First-principles data

Within DFT-HSE06, rhombohedral TiNb2Mo4Al (space group R-3m, #166) is found to have a density of states N(E) averaged over approximately EF ± 0.2 eV of 0.747 states/eV per atom. tetragonal Hf2NbCN2 (space group I4mm, #107) was studied in optB86b-vdW, where its density of states N(E) averaged over approximately EF ± 0.2 eV equals 0.303 states/eV per atom. Within PBEsol+SOC, tetragonal NpOSe (space group P4/nmm, #129) (remark: doubtful) is found to have a density of states N(E) averaged over approximately EF ± 0.2 eV of 1.491 states/eV per atom. Within BEEF-vdW, the (010) surface of monoclinic IrBiSe (space group P21/c, #14) (9.5 Å film) is found to have a density of states N(E) averaged over approximately EF ± 0.2 eV of 0.655 states/eV per atom. Within DFT-r2SCAN, the (100) surface of orthorhombic TiB (space group Cmcm, #63) (4.9 Å film) is found to have a density of states N(E) averaged over approximately EF ± 0.2 eV of 0.775 states/eV per atom. Within DFT-r2SCAN, the (110) surface of Fe7Co (space group Fmmm) (9.9 Å film) is found to have a density of states N(E) averaged over approximately EF ± 0.2 eV of 0.746 states/eV per atom, a spin polarization near EF of -58.76 % and a highest spin moment of any atom of 3.054 Bohr magnetons. A (10-10) thin film of WCr2 (about 8 Å thick, with Mo for the outermost Cr) was studied in DFT-HSE06, where its density of states N(E) averaged over approximately EF ± 0.2 eV equals 0.646 states/eV per atom. hexagonal GdCd3 (space group P63/mmc, #194) was studied in DFT-PBEsol, where its density of states N(E) averaged over approximately EF ± 0.2 eV equals 0.648 states/eV per atom, its spin polarization near EF equals -24.69 % and its highest spin moment of any atom equals 7.088 Bohr magnetons. Within DFT-HSE06, a (11-20) film of CuFeSb (about 8 Å thick, with Pd for the outermost Cu) is found to have a density of states N(E) averaged over approximately EF ± 0.2 eV of 0.304 states/eV per atom, a spin polarization near EF of 28.78 % and a highest spin moment of any atom of 3.249 Bohr magnetons. Within DFT-r2SCAN, a (001) film of ScIrAl2 (about 14 Å thick (on the ordered crystal's own axes), with Si for the outermost Al) is found to have a density of states N(E) averaged over approximately EF ± 0.2 eV of 0.446 states/eV per atom. Within r2SCAN+SOC, orthorhombic LuZn2 (space group Imma, #74) is found to have a density of states N(E) averaged over approximately EF ± 0.2 eV of 0.454 states/eV per atom. The (100) surface of tetragonal Sr2Cu (space group I4/mcm, #140) (11.4 Å film) was studied in N12, where its density of states N(E) averaged over approximately EF ± 0.2 eV equals 0.822 states/eV per atom. The (100) surface of RuRh8 (space group I4/mmm) (8.0 Å film) was studied in DFT-PBEsol, where its density of states N(E) averaged over approximately EF ± 0.2 eV equals 1.423 states/eV per atom. Within OFR2, the (100) surface of tetragonal SrPd2ZnAl (space group I-4m2, #119) (8.3 Å film) is found to have a density of states N(E) averaged over approximately EF ± 0.2 eV of 0.495 states/eV per atom. Within DFT-PBEsol, a (010) thin film of Cr2B (about 7 Å thick, with Fe for the outermost Cr) is found to have a density of states N(E) averaged over approximately EF ± 0.2 eV of 1.001 states/eV per atom, a spin polarization near EF of -9.23 % and a highest spin moment of any atom of 1.693 Bohr magnetons. D03 Fe3Ge was studied in PBEsol+SOC, where its density of states N(E) averaged over approximately EF ± 0.2 eV equals 0.867 states/eV per atom, its highest spin moment of any atom equals 2.539 Bohr magnetons and its magnitude of the largest atomic orbital magnetic moment equals 0.050 Bohr magnetons. When Fe3Ge (Pm-3m) is measured, the ordered moment is 2.2 μB (for Fe, by magnetisation measurements).